Computed values

Formula  Symmetry  System  Method  Remark  Result  lab value
ordered K0.5Li0.5BeSb  P-3m1  -  PBEsol  -  electron effective mass 0.40 m_e  -
intermetallic YAg2Zn2  I4/mmm  -1.2% equibiaxial strain in (110)  HSE06  without LO-TO splitting  highest zone-center phonon 232 cm-1  -
SrCuIn2Sn  I4mm  -  PBEsol  -  formation energy -0.37 eV/atom  -
Cu6SnWSe4S4  Imm2  -  HSE06  -  volume 21.6 Å³/atom  -
intermetallic Zr2Ni2Ga  Cmmm  -  SevenNet-l3i5 (machine-learned potential)  -  shear modulus (Hill average) 24.54 GPa; Young's modulus (Hill average) 68.88 GPa; Poisson's ratio (Hill average) 0.404; longitudinal speed of sound in a polycrystal 4.483 km/s; transverse speed of sound in a polycrystal 1.803 km/s; elastic Debye temperature 240.0 K  -
yttrium scandium aluminum oxide (YSc2AlO6)  R3  -  PBEsol  -  formation energy -3.36 eV/atom  -
BC8 elemental silicon  -  -1.6% equibiaxial strain in (001)  r2SCAN  -  volume 17.9 Å³/atom  unstrained Si (Ia-3): volume = 18.26 Å³/atom (diffraction)
intermetallic SrPt2Cu3  P6/mmm  -  HSE06  -  calculated band gap 0.00 eV  -